tetragonal SnCO4 (#82), +1.2% (001) biaxial strain
functional: GW (G₀W₀@PBE)
calculated bandgap energy: 4.62 eV

rhombohedral CsO3Cl (#160), -0.75% (11-20) biaxial strain
functional: PBE+D3(BJ)
V/N: 20.4 Å^3/atom
observed: unstrained CsO3Cl (R3m): volume = 19.67 Å³/atom (298 K, diffraction)

cubic InAgPdFe (#216), 8 GPa
functional: DFT-PBEsol
a-axis lattice constant: 6.228 Å
density: 10.58 g/cc
average distance from each atom to its closest neighbor: 2.697 Å
shortest bond length from Ag to its first coordination sphere: 2.697 Å
longest Ag bond length in the first coordination shell: 2.697 Å
volumetric strain: -4.957 %

monoclinic Mo3TiN4 (#10), (100) plane strained biaxially by -2.4%, remaining dimensions unchanged
functional: DFT-PBEsol
DOS within ~0.2 eV of EF: 0.393 states/eV per atom
E_strained − E_unstrained: 34.25 meV per atom
direction-averaged in-plane stress σip (positive for tension): -24.62 GPa